We ran r²SCAN on PtO [P42/mmc] and found that its mean density of states in a window of roughly ±0.4 eV centred on E_F is 0.215 states/eV per atom, its modulus of rigidity (Hill average) is 43.62 GPa, its polycrystalline Young's modulus (Hill) is 122.5 GPa, its stiffness matrix element C11 is 282.6 GPa, its stiffness matrix element C12 is 132.6 GPa and its stiffness matrix element C13 is 190.8 GPa.
When LuZrRu2 [Fm-3m] is calculated with rSCAN, the mean density of states in a window of roughly ±0.4 eV centred on E_F is 0.432 states/eV per atom.
We ran r²SCAN-L on V3In [P4/mmm] and found that its mean density of states in a window of roughly ±0.4 eV centred on E_F is 0.828 states/eV per atom.
When Sn4Ge7Si [P3m1] (-1% biaxial strain in the (0001) plane) is calculated with r²SCAN, the mean density of states in a window of roughly ±0.4 eV centred on E_F is 0.145 states/eV per atom, the total energy per atom referenced to zero strain is 2.103 meV/atom and the avg. in-plane stress (+ = tension) is -1.340 GPa.
When MnFeZnAl3 [I4/mmm] (on the lattice of MnFeAgAl3) is calculated with AM05, the mean density of states in a window of roughly ±0.4 eV centred on E_F is 0.787 states/eV per atom, the spin polarization near the Fermi level is -48.82 % and the maximum site-projected spin moment is 1.946 μ_B.
When Y6PO12 [R-3] is calculated with GGA-PBEsol, the mean density of states in a window of roughly ±0.4 eV centred on E_F is 0.590 states/eV per atom, the modulus of rigidity (Hill average) is 67.26 GPa, the polycrystalline Young's modulus (Hill) is 174.5 GPa, the stiffness matrix element C11 is 230.6 GPa, the stiffness matrix element C12 is 109.7 GPa and the stiffness matrix element C13 is 87.96 GPa.
We ran GGA-PBEsol on InAlBSb3 [Cm] and found that its mean density of states in a window of roughly ±0.4 eV centred on E_F is 0.135 states/eV per atom.
We ran r²SCAN on In2Ga2PSbN2 [Pm] and found that its mean density of states in a window of roughly ±0.4 eV centred on E_F is 0.101 states/eV per atom and its maximum phonon frequency at Γ (simulation cell) is 534.1 1/cm.
When η-Mn3N2 (-1.6% uniaxial strain along [001]) is calculated with LDA, the mean density of states in a window of roughly ±0.4 eV centred on E_F is 0.461 states/eV per atom and the maximum site-projected spin moment is 3.490 μ_B. In experiments on unstrained Mn3N2 (I4/mmm), the ordered moment is 3.4 μB (for Mn, 11 K, neutron powder diffraction).
When SrAu2Zn2 [Fmmm] is calculated with r²SCAN+rVV10, the mean density of states in a window of roughly ±0.4 eV centred on E_F is 0.398 states/eV per atom.
We ran GGA-PBEsol on Ti4Rh3Au5 [C2/m] and found that its mean density of states in a window of roughly ±0.4 eV centred on E_F is 1.013 states/eV per atom, its modulus of rigidity (Hill average) is 64.89 GPa, its polycrystalline Young's modulus (Hill) is 174.7 GPa, its maximum phonon frequency at Γ (simulation cell) is 260.5 1/cm, its formation energy referenced to the Cmmm phases of TiRh2 and TiAu2 is -18.86 meV/atom and its ν (Hill average) is 0.346.
When ZrIr2Ga [I4/mmm] is calculated with OFR2, the mean density of states in a window of roughly ±0.4 eV centred on E_F is 0.261 states/eV per atom.
We ran rMS-RPBEl on HfPt4Se9Te [P3m1] (+2.4% biaxial strain in the (0001) plane, other dimensions held) and found that its mean density of states in a window of roughly ±0.4 eV centred on E_F is 0.229 states/eV per atom.
We ran LDA on CoNi3Ga4Ge4 [I-42m] (-2.4% uniaxial strain along [110]) and found that its mean density of states in a window of roughly ±0.4 eV centred on E_F is 0.490 states/eV per atom.
We ran r²SCAN on BaAg2As4 [Fddd] (on the lattice of BaAg2P4) and found that its mean density of states in a window of roughly ±0.4 eV centred on E_F is 0.079 states/eV per atom.
We ran vdW-DF3-opt2 on Sr2SnSiGe [Pm] and found that its mean density of states in a window of roughly ±0.4 eV centred on E_F is 0.393 states/eV per atom and its formation energy referenced to the Cmmm phases of Sr2SnGe2 and Sr2SnSi2 is 3.206 meV/atom.
We ran LDA on Fe2ZnGaAl2 [Amm2] and found that its mean density of states in a window of roughly ±0.4 eV centred on E_F is 0.763 states/eV per atom.
When Co3NiSi8 [Pm-3m] (+4.5% biaxial strain in the (110) plane) is calculated with r²SCAN+rVV10, the mean density of states in a window of roughly ±0.4 eV centred on E_F is 0.288 states/eV per atom, the total energy per atom referenced to zero strain is 44.94 meV/atom and the avg. in-plane stress (+ = tension) is 11.44 GPa.
We ran GGA-PBEsol on ZrSe [P63/mmc] and found that its mean density of states in a window of roughly ±0.4 eV centred on E_F is 0.377 states/eV per atom, its direction-averaged ω_p is 3.314 eV, its Drude ħω_p (ab-plane component) is 3.272 eV, its free-carrier plasma energy in the c direction is 3.397 eV, its direction-averaged ρλ is 23.95 10⁻¹⁶ Ω m² and its basal-plane ρλ is 24.76 10⁻¹⁶ Ω m².
When Mg2Pd3Si [R-3m] is calculated with WC, the mean density of states in a window of roughly ±0.4 eV centred on E_F is 0.263 states/eV per atom.
When orthorhombic PtGe is calculated with rev-vdW-DF2, the mean density of states in a window of roughly ±0.4 eV centred on E_F is 0.287 states/eV per atom.
When Ta2CrMn3 [R-3m] is calculated with r²SCAN (remark: doubtful), the mean density of states in a window of roughly ±0.4 eV centred on E_F is 0.751 states/eV per atom, the spin polarization near the Fermi level is 25.40 %, the modulus of rigidity (Hill average) is 120.5 GPa, the polycrystalline Young's modulus (Hill) is 289.8 GPa, the stiffness matrix element C11 is 341.0 GPa and the stiffness matrix element C12 is 65.20 GPa.
We ran HSE on Sr2PtI [P21/m] and found that its mean density of states in a window of roughly ±0.4 eV centred on E_F is 0.320 states/eV per atom.
When NbRh2Al3 [P4/mmm] is calculated with GGA-PBEsol, the mean density of states in a window of roughly ±0.4 eV centred on E_F is 0.379 states/eV per atom.